{"formula": "FeCo2Ni", "sg": "P4/mmm, no. 123", "xc": "GGA-PBEsol", "mean atomic volume [Å³/atom]": 11}
{"formula": "InVO4", "sg": "Cmmm", "xc": "MACE-MPA-0 (machine-learned potential)", "mean atomic volume [Å³/atom]": 12, "experiment": "InVO4 (Cmcm): volume = 13.53 Å³/atom (diffraction)"}
{"formula": "Bi2RuAlO6", "sg": "Fm-3m", "case": "at 2 GPa", "xc": "GGA-PBEsol", "mean atomic volume [Å³/atom]": 11}
{"formula": "ScYAlN3", "sg": "P3m1, no. 156", "xc": "GGA-PBE", "mean atomic volume [Å³/atom]": 12}
{"formula": "SiGe", "sg": "P63/mmc, no. 194", "xc": "GGA-PBEsol", "mean atomic volume [Å³/atom]": 18}
{"formula": "Li2PbNb2O7", "sg": "I4/mmm, no. 139", "xc": "SevenNet-l3i5 (machine-learned potential)", "mean atomic volume [Å³/atom]": 12}
{"formula": "KBiTi2O6", "sg": "Fm-3m", "case": "at 4 GPa", "xc": "GGA-PBE", "mean atomic volume [Å³/atom]": 12}
{"formula": "MnPtNi2", "sg": "Pmm2, no. 25", "case": "biaxial ε∥ = +1%, (001) plane", "xc": "SevenNet-0 (machine-learned potential)", "remark": "doubtful: this method may have relaxed the cell to another structure than the given one", "mean atomic volume [Å³/atom]": 13}